Computed values

formula; symmetry; case; theory; result; expt.
titania-II; -; -; r²SCAN; "length of lattice vector a 4.550 angstrom; b lattice parameter 5.515 angstrom; lattice parameter c 4.909 angstrom; calculated density 4.306 g/cc; average distance from each atom to its closest neighbor 1.880 angstrom"; a = 4.531, b = 5.501, c = 4.906 Å (powder, on the paper's own axes), density = 4.329 g/cm³ (TiO2 II (α-PbO2 type))
PtAgCu2; I-4m2; -; PBEsol; "length of lattice vector a 3.758 angstrom; lattice parameter c 7.749 angstrom; calculated density 13.05 g/cc; average distance from each atom to its closest neighbor 2.657 angstrom"; -
hexagonal magnesium diboride; -; uniaxial [0001] strain of +1.6%; PBEsol; "length of lattice vector a 3.062 angstrom; lattice parameter c 3.547 angstrom; calculated density 2.648 g/cc; average distance from each atom to its closest neighbor 2.013 angstrom; shortest Mg nearest-neighbour distance 2.504 angstrom; maximum first-shell Mg–neighbour separation r_max 2.504 angstrom"; "unstrained MgB2 (P6/mmm): density = 2.6 g/cm³; unstrained MgB2 (hexagonal, P6/mmm): a = 3.086, c = 3.521 Å (powder, 300 K, diffraction)"
cubic mercuric telluride; No. 216; -; PBEsol; "length of lattice vector a 6.517 angstrom; calculated density 7.874 g/cc; average distance from each atom to its closest neighbor 2.822 angstrom"; a = 6.461 Å (zinc-blende), density = 8.07 g/cm³ (coloradoite, natural mineral, specific gravity)
cubic Ca₃PCl₃; -; -; PBEsol; "length of lattice vector a 5.626 angstrom; calculated density 2.402 g/cc; average distance from each atom to its closest neighbor 2.813 angstrom"; a = 5.683 Å (diffraction)
AlBP₂; No. 156; -; PBEsol; "length of lattice vector a 3.486 angstrom; lattice parameter c 5.989 angstrom; calculated density 2.628 g/cc; average distance from each atom to its closest neighbor 2.079 angstrom; shortest P nearest-neighbour distance 1.977 angstrom; maximum first-shell P–neighbour separation r_max 2.373 angstrom"; -
AlH3; R-3c; -; PBEsol; "length of lattice vector a 4.344 angstrom; lattice parameter c 11.77 angstrom; calculated density 1.554 g/cc; average distance from each atom to its closest neighbor 1.725 angstrom; shortest Al nearest-neighbour distance 1.725 angstrom; maximum first-shell Al–neighbour separation r_max 1.725 angstrom"; a = 4.449, c = 11.804 Å (powder), density = 1.48 g/cm³
cristobalite-type boron phosphate; No. 82; at 1.5 GPa; PBEsol; "length of lattice vector a 4.329 angstrom; lattice parameter c 6.661 angstrom; calculated density 2.814 g/cc; average distance from each atom to its closest neighbor 1.476 angstrom; shortest P nearest-neighbour distance 1.537 angstrom; maximum first-shell P–neighbour separation r_max 1.537 angstrom"; "BPO4 (high-cristobalite type, I-4) at ambient pressure: a = 4.332, c = 6.64 Å (X-ray diffraction); BPO4 (tetragonal, I-4): density = 2.807 g/cm³ (X-ray density, hydrothermally grown)"
ZnHgBeTe₃; No. 156; -; PBEsol; "length of lattice vector a 4.279 angstrom; lattice parameter c 10.61 angstrom; calculated density 6.491 g/cc; average distance from each atom to its closest neighbor 2.564 angstrom"; -
hcp elemental silver; -; under biaxial strain of -0.5% in the (0001) plane; PBEsol; "length of lattice vector a 2.857 angstrom; lattice parameter c 4.701 angstrom; calculated density 10.78 g/cc; average distance from each atom to its closest neighbor 2.857 angstrom; shortest Ag nearest-neighbour distance 2.857 angstrom; maximum first-shell Ag–neighbour separation r_max 2.872 angstrom"; "unstrained Ag (P63/mmc): a = 2.93, c = 4.79 Å (diffraction); unstrained Ag (cubic close-packed, Fm-3m): density = 10.5 g/cm³"
B2 AgMg; No. 221; at 2.5 GPa; PBEsol; "length of lattice vector a 3.249 angstrom; calculated density 6.401 g/cc; average distance from each atom to its closest neighbor 2.813 angstrom; shortest Ag nearest-neighbour distance 2.813 angstrom; maximum first-shell Ag–neighbour separation r_max 2.813 angstrom; dilatation ΔV/V -3.106 %"; "AgMg (beta', Pm-3m) at ambient pressure: density = 6.111 g/cm³ (single crystal, 77 K); AgMg (β', Pm-3m) at ambient pressure: a = 3.31 Å (powder, 295 K, slightly Ag-rich, 17.34 wt% Mg, X-ray diffraction)"
Ruddlesden-Popper Sr2TiO4; I4/mmm; at 8 GPa; PBEsol; "length of lattice vector a 3.813 angstrom; lattice parameter c 12.31 angstrom; calculated density 5.327 g/cc; average distance from each atom to its closest neighbor 2.063 angstrom; shortest O nearest-neighbour distance 1.907 angstrom; maximum first-shell O–neighbour separation r_max 1.972 angstrom"; "Sr2TiO4 (I4/mmm) at ambient pressure: density = 4.7 g/cm³; Sr2TiO4 (K2NiF4 type, I4/mmm) at ambient pressure: a = 3.88, c = 12.6 Å (X-ray diffraction)"
cesium silver antimony chloride double perovskite; No. 225; under biaxial strain of +1.2% in the (111) plane; r²SCAN; "length of lattice vector a 10.74 angstrom; calculated density 3.803 g/cc; average distance from each atom to its closest neighbor 2.883 angstrom; shortest Ag nearest-neighbour distance 2.712 angstrom; maximum first-shell Ag–neighbour separation r_max 2.712 angstrom; (111) out-of-plane strain -1.276 %"; unstrained Cs2AgSbCl6 (Fm-3m): a = 10.713 Å (powder X-ray diffraction)
Al₂GaP₂As; No. 119; -; PBEsol; "length of lattice vector a 3.912 angstrom; lattice parameter c 16.58 angstrom; calculated density 3.410 g/cc; average distance from each atom to its closest neighbor 2.385 angstrom"; -
AlBaGeH; No. 156; at 2 GPa; PBEsol; "length of lattice vector a 4.298 angstrom; lattice parameter c 4.985 angstrom; calculated density 4.956 g/cc; average distance from each atom to its closest neighbor 2.133 angstrom; shortest Al nearest-neighbour distance 1.735 angstrom; maximum first-shell Al–neighbour separation r_max 1.735 angstrom"; AlBaGeH (P3m1) at ambient pressure: a = 4.344 Å (295 K, powder X-ray diffraction)
antifluorite lithium selenide; No. 225; uniaxial [111] strain of +1%; PBEsol; "length of lattice vector a 5.966 angstrom; calculated density 2.904 g/cc; average distance from each atom to its closest neighbor 2.579 angstrom; shortest Se nearest-neighbour distance 2.579 angstrom; maximum first-shell Se–neighbour separation r_max 2.598 angstrom; mean strain normal to the load axis -0.178 %"; unstrained Li2Se (Fm-3m): a = 6.017 Å (295 K), density = 2.91 g/cm³
InBN₂; No. 115; -; PBEsol; "length of lattice vector a 2.916 angstrom; lattice parameter c 4.644 angstrom; calculated density 6.459 g/cc; average distance from each atom to its closest neighbor 1.774 angstrom; shortest B nearest-neighbour distance 1.664 angstrom; maximum first-shell B–neighbour separation r_max 1.664 angstrom"; -
anti-rutile dititanium nitride; -; uniaxial [110] strain of +1.6%; PBEsol; "length of lattice vector a 4.935 angstrom; lattice parameter c 2.994 angstrom; calculated density 5.000 g/cc; average distance from each atom to its closest neighbor 2.058 angstrom; shortest N nearest-neighbour distance 2.050 angstrom; maximum first-shell N–neighbour separation r_max 2.092 angstrom"; "unstrained Ti2N (P42/mnm): density = 4.91 g/cm³ (X-ray density); unstrained Ti2N (β, TiO2 type, P42/mnm): a = 4.946, c = 3.03 Å"
B1 scandium arsenide; -; at 5 GPa; PBEsol; "length of lattice vector a 5.329 angstrom; calculated density 5.261 g/cc; average distance from each atom to its closest neighbor 2.665 angstrom; shortest As nearest-neighbour distance 2.665 angstrom; maximum first-shell As–neighbour separation r_max 2.665 angstrom; dilatation ΔV/V -4.779 %"; ScAs (rock-salt, Fm-3m) at ambient pressure: a = 5.49 Å
B2 RuV; -; -; r²SCAN; "length of lattice vector a 2.990 angstrom; calculated density 9.442 g/cc; average distance from each atom to its closest neighbor 2.590 angstrom; mean nearest-neighbour (NN) distance of vanadium for a coordination number of 8 2.590 angstrom"; a = 3 Å (diffraction)
LiScS2; R-3m; -; PBEsol; "length of lattice vector a 3.648 angstrom; lattice parameter c 17.98 angstrom; calculated density 2.789 g/cc; average distance from each atom to its closest neighbor 2.571 angstrom"; a = 3.687, c = 18.318 Å (α-NaFeO2 type)
antiperovskite CdNi₃N; -; -; PBEsol; "length of lattice vector a 3.797 angstrom; calculated density 9.176 g/cc; average distance from each atom to its closest neighbor 2.056 angstrom"; a = 3.852 Å (powder)
wurtzite aluminum nitride; -; under biaxial strain of +2% in the (0001) plane; PBEsol; "length of lattice vector a 3.183 angstrom; lattice parameter c 4.930 angstrom; calculated density 3.146 g/cc; average distance from each atom to its closest neighbor 1.914 angstrom; shortest Al nearest-neighbour distance 1.914 angstrom; maximum first-shell Al–neighbour separation r_max 1.919 angstrom"; "unstrained AlN (P63mc): a = 3.111, c = 4.98 Å; unstrained AlN (wurtzite, P63mc): density = 3.25 g/cm³ (300 K)"
Föppl-structure lithium peroxide; -; at 1.5 GPa; PBEsol; "length of lattice vector a 3.105 angstrom; lattice parameter c 7.518 angstrom; calculated density 2.427 g/cc; average distance from each atom to its closest neighbor 1.780 angstrom; shortest Li nearest-neighbour distance 1.949 angstrom; maximum first-shell Li–neighbour separation r_max 2.111 angstrom"; "LiO (P63/mmc) at ambient pressure: density = 2.297 g/cm³; LiO (P63/mmc) at ambient pressure: a = 3.164, c = 7.724 Å (diffraction)"
Al₂GaPAs₂; No. 8; -; PBEsol; "length of lattice vector a 13.14 angstrom; b lattice parameter 3.964 angstrom; lattice parameter c 5.600 angstrom; calculated density 3.833 g/cc; average distance from each atom to its closest neighbor 2.397 angstrom; ∠(a, c) of the conventional cell 115.2 degrees"; -
wurtzite zinc sulphide; No. 186; under biaxial strain of -0.75% in the (0001) plane; PBEsol; "length of lattice vector a 3.753 angstrom; lattice parameter c 6.235 angstrom; calculated density 4.256 g/cc; average distance from each atom to its closest neighbor 2.309 angstrom; shortest Zn nearest-neighbour distance 2.309 angstrom; maximum first-shell Zn–neighbour separation r_max 2.318 angstrom"; "unstrained ZnS (wurtzite 2H, P63mc): density = 4.09 g/cm³ (X-ray density); unstrained ZnS (wurtzite, P63mc): a = 3.819, c = 6.246 Å"
Al₂InPAs₂; No. 156; uniaxial [11̄00] strain of -2.25%; PBEsol; "length of lattice vector a 3.998 angstrom; lattice parameter c 10.01 angstrom; calculated density 4.127 g/cc; average distance from each atom to its closest neighbor 2.436 angstrom; shortest P nearest-neighbour distance 2.375 angstrom; maximum first-shell P–neighbour separation r_max 2.440 angstrom"; -
rhombohedral Al4C3; R-3m; at 16 GPa; PBEsol; "length of lattice vector a 3.249 angstrom; lattice parameter c 24.27 angstrom; calculated density 3.232 g/cc; average distance from each atom to its closest neighbor 1.913 angstrom; shortest Al nearest-neighbour distance 1.870 angstrom; maximum first-shell Al–neighbour separation r_max 2.108 angstrom"; "Al4C3 (hexagonal, R-3m) at ambient pressure: density = 2.99 g/cm³; Al4C3 (rhombohedral, R-3m) at ambient pressure: a = 3.325, c = 24.94 Å"
elpasolite cesium sodium bismuth chloride; -; -; r²SCAN; "length of lattice vector a 10.86 angstrom; calculated density 3.684 g/cc; average distance from each atom to its closest neighbor 2.932 angstrom"; a = 10.839 Å (cubic double perovskite, single crystal, 300 K, X-ray diffraction)
CaPd2As2; I4/mmm; -; r²SCAN; "length of lattice vector a 4.302 angstrom; lattice parameter c 10.25 angstrom; calculated density 7.053 g/cc; average distance from each atom to its closest neighbor 2.650 angstrom"; a = 4.299, c = 10.102 Å
L12 Ir₃Hf; -; -; PBEsol; "length of lattice vector a 3.923 angstrom; calculated density 20.76 g/cc; average distance from each atom to its closest neighbor 2.774 angstrom; shortest Ir nearest-neighbour distance 2.774 angstrom; maximum first-shell Ir–neighbour separation r_max 2.774 angstrom"; a = 3.926 Å (diffraction)
WC-type zirconium monotelluride; -; -; r²SCAN; "length of lattice vector a 3.806 angstrom; lattice parameter c 3.868 angstrom; calculated density 7.487 g/cc; average distance from each atom to its closest neighbor 2.927 angstrom; shortest Te nearest-neighbour distance 2.927 angstrom; maximum first-shell Te–neighbour separation r_max 2.927 angstrom"; a = 3.76, c = 3.86 Å (diffraction)